First-principles data

formula; symmetry; method; shear modulus [GPa]; Young's modulus (Y) [GPa]; lateral contraction ratio ν; density [g/cm^3]; bulk modulus under hydrostatic loading [GPa]; universal anisotropy factor A_U; measured
Co2Ta9S6; P-62m; r²SCAN; 63.3; 165; 0.30; 10.6; 137; 0.12; -
strontium zinc tin nitride Sr2ZnSnN; P21/m, monoclinic; r²SCAN+rVV10; 26.8; 67.8; 0.27; 4.94; 47.9; 0.25; -
intermetallic LiPt; P-6m2, hexagonal; r²SCAN; 55.6; 145; 0.31; 12.3; 118; 2.1; -
terbium zirconium antimonide TbZrSb; I4/mmm, tetragonal; r²SCAN+rVV10; 45.6; 116; 0.28; 8.19; 87.0; 0.65; -
intermetallic La2PdAl3; P63/mmc, hexagonal; r²SCAN; 38.9; 100; 0.29; 5.98; 77.7; 0.17; -
V4O7F5; P1, triclinic; r²SCAN+U; 39.5; 78.0; -0.01; 3.45; 17.0; 3.1; -
C2H3CdCl2N3S; P21/c, monoclinic; r²SCAN+rVV10; 8.7; 22.8; 0.31; 2.76; 17.7; 3.1; -
BaZnTiSe4; P4/nbm; r²SCAN+rVV10; 17.6; 44.5; 0.27; 4.62; 31.4; 0.26; -
intermetallic Nb2RhZn; Pmmm, orthorhombic; r²SCAN; 70.6; 189; 0.34; 9.38; 192; 3.4; -
intermetallic Ca2PtZn3; P63/mmc, hexagonal; r²SCAN; 34.9; 90.3; 0.29; 6.92; 72.1; 0.19; -
ferrous orthotitanate; C2/c, monoclinic; r²SCAN+U; 49.3; 134; 0.36; 4.74; 162; 2.2; "Fe2TiO4 (spinel, Fd-3m): bulk modulus 147 GPa; Fe2TiO4 (ulvöspinel, Fd-3m): density 4.78 g/cm³ (specific gravity of mineral)"
titanium ruthenium antimonide Ti2Ru3Sb2; R3m, rhombohedral; r²SCAN; 92.8; 240; 0.29; 9.08; 193; 0.03; -
palladium platinum sulfide PdPtS2; Pmna, orthorhombic; r²SCAN; 28.5; 79.6; 0.39; 8.09; 117; 3.2; -
intermetallic Pt5InBi; P4/mmm, tetragonal; r²SCAN; 46.7; 128; 0.37; 16.9; 170; 0.58; -
intermetallic YSc5; Cm, monoclinic; r²SCAN; 34.1; 84.2; 0.24; 3.29; 53.1; 0.15; -
iron cobalt germanide Fe6CoGe; P4/mmm, tetragonal; r²SCAN; 67.7; 178; 0.32; 8.14; 159; 3.6; -
zinc monoarsenide; Cm, monoclinic; r²SCAN; 29.0; 75.6; 0.30; 5.65; 62.3; 3.1; -
Heusler SmAg2In; -; r²SCAN; 26.6; 72.0; 0.35; 9.22; 82.6; 1.2; -
Mn16SiC4; C2/m; r²SCAN; 86.2; 205; 0.19; 6.66; 107; 0.33; -
Mg2RhPt; P4/mmm; r²SCAN; 59.9; 156; 0.30; 9.58; 132; 1.3; -
SmIrIn; P-62m; r²SCAN; 37.5; 101; 0.35; 11.6; 115; 0.23; -
Ta4AlC3 MAX phase; -; r²SCAN; 161; 396; 0.23; 12.8; 248; 0.08; shear modulus 132 GPa (β, 413 MAX phase), Young's modulus 324 GPa, Poisson's ratio 0.23 (β), density 13.2 g/cm³ (β (413 MAX phase), theoretical density from lattice parameters), bulk modulus 261 GPa (powder, anvil cell compression)
Ag2HgGeTe2Se2; C2, monoclinic; r²SCAN+rVV10; 12.5; 33.3; 0.33; 6.61; 32.1; 1.1; -
cesium magnesium zinc phosphide CsMg2Zn2P3; Pmmm, orthorhombic; r²SCAN; 25.2; 61.7; 0.23; 3.62; 35.8; 1.1; -
ScCoRhSn; F-43m; r²SCAN; 73.9; 190; 0.29; 8.50; 148; 0.33; -
Ba3Sb2Se7; C2/c; r²SCAN+rVV10; 16.1; 39.7; 0.23; 5.21; 24.7; 0.36; -
HfSnF6; Fm-3m; r²SCAN; 14.2; 39.2; 0.38; 4.00; 54.6; 16; -
WMo3Se4S4; P3m1, trigonal; r²SCAN+rVV10; 38.4; 93.3; 0.21; 6.56; 40.0; 4.8; -
Hf2ZrIr2CuAl3; Amm2; r²SCAN; 77.4; 201; 0.30; 10.7; 167; 1.2; -
gold indium antimonide Au5InSb; P4/mmm, tetragonal; r²SCAN; 16.2; 46.1; 0.43; 14.3; 107; 0.41; -
V7Ge; I4/mmm; r²SCAN; 64.5; 171; 0.32; 6.60; 160; 0.02; -
Fe3Ir4; I4/mmm; r²SCAN; 114; 298; 0.31; 16.6; 253; 0.95; -